Simulation summary

At the rev-vdW-DF2 level, vanadium tetraphosphide (VP₄) (C2/c, No. 15) shows a shortest P-P distance of 2.225 Å, a shortest P-V distance of 2.340 Å and a shortest V-V distance of 3.215 Å. According to RPBE, Heusler YAg₂In has a lattice constant a of 7.095 Å. Experimentally, YAg2In (Fm-3m) has a = 6.914 Å (diffraction). According to ωB97M-V//ωB97X-D3(BJ), dissociative electron attachment to gas-phase MoOCl(NH₂) producing MoOCl⁻ and NH₂ (remark: not checked against measurements; a ground state's spin is unsure) has a thermochemical threshold energy at 0 K of 2.20 eV. At the r²SCAN level, ruthenium aluminide (RuAl) (Pm3̄m, No. 221) ([100] compression with full transverse and shear relaxation) shows a stiffness of the softest long-wavelength acoustic wave (at 14% compressive strain) of 60.6 GPa and a stiffness of the softest long-wavelength acoustic wave (at 16% compressive strain) of 45.3 GPa.